First-principles data

r2SCAN meta-GGA run on La2Pt2O7 (space group Fd-3m) finished: volume = 13 A^3/atom
HSE06 hybrid DFT run on MgAl2As2S (space group Cmc2_1) finished: volume = 23 A^3/atom
r2SCAN+rVV10 run on Ag3SiTe3 (space group R-3) finished: volume = 28 A^3/atom
r2SCAN meta-GGA run on Cu12Be3Si4 (space group I-43d) finished: volume = 11 A^3/atom
r2SCAN meta-GGA run on BaLa2Th(BO3)4 (space group P-1) finished: volume = 13 A^3/atom
r2SCAN meta-GGA run on RbCu2VTe4 (space group Ama2) finished: volume = 31 A^3/atom
r2SCAN meta-GGA run on Mg2Mo3O8 (space group R3m) finished: volume = 12 A^3/atom; vs observed: Mg2Mo3O8 (P63mc): volume 10.93 Å³/atom (293 K, diffraction)
r2SCAN meta-GGA run on KBa2SiO4F (space group I4/mcm) finished: volume = 17 A^3/atom
r2SCAN meta-GGA run on LaYSb2Se6 (space group P21/c) finished: volume = 28 A^3/atom
r2SCAN meta-GGA run on Co3PtGa4 (space group P4/mmm) finished: volume = 13 A^3/atom
r2SCAN meta-GGA run on Ga2Ti2O7 (space group I4/m) finished: volume = 11 A^3/atom
r2SCANh run on NaZnSnSb (space group P2_12_12_1) finished: volume = 26 A^3/atom
GGA-PBEsol run on La6AuIn2 (space group P-62m) finished: volume = 30 A^3/atom
r2SCAN+rVV10 run on InGeSe (space group R-3m) finished: volume = 27 A^3/atom
r2SCAN meta-GGA run on Y4Si3H4Br4F10 (space group P-1) finished: volume = 18 A^3/atom
r2SCAN meta-GGA run on CsHgSbTe3 (space group Cc) finished: volume = 39 A^3/atom
r2SCAN+U run on K3Ni2SbO6 (space group C2/m) finished: volume = 13 A^3/atom
r2SCAN meta-GGA run on Pd2PtCd2In (space group Pmc2_1) finished: volume = 17 A^3/atom
r2SCAN meta-GGA run on CsYNi4Hf4Te10 (space group Cm) finished: volume = 37 A^3/atom
r2SCAN meta-GGA run on Tb4YN3 (space group R3m) finished: volume = 20 A^3/atom
r2SCAN meta-GGA run on YFe3RhAs12 (space group R-3) finished: volume = 17 A^3/atom
r2SCAN meta-GGA run on Sc3Hf3Os4Ir2 (space group P4/mmm) finished: volume = 17 A^3/atom
r2SCAN+rVV10 run on Na5Ca2N (space group P-3m1) finished: volume = 31 A^3/atom
r2SCAN meta-GGA run on La2InO (space group P4/nmm) finished: volume = 27 A^3/atom
r2SCAN meta-GGA run on MgAl2Ti3O10 (space group P-1) finished: volume = 10 A^3/atom
r2SCAN meta-GGA run on CaLa2Th(BO3)4 (space group P-1) finished: volume = 12 A^3/atom
HSE06 hybrid DFT run on LiBiSe2 (space group R-3m) finished: volume = 24 A^3/atom
r2SCAN+U run on TiV2O7 (space group P1) finished: volume = 12 A^3/atom
r2SCAN meta-GGA run on Ca7LaPt2 (space group C2/m) finished: volume = 37 A^3/atom
r2SCAN+rVV10 run on ScTe2 (space group P-3m1) finished: volume = 30 A^3/atom
rev-vdW-DF2 run on AsCl5 (space group Pmmn) finished: volume = 28 A^3/atom
r2SCAN meta-GGA run on delta-ZrH2 (space group Fm-3m) finished: volume = 9 A^3/atom; vs observed: ZrH2 (I4/mmm): volume 9.25 Å³/atom (diffraction)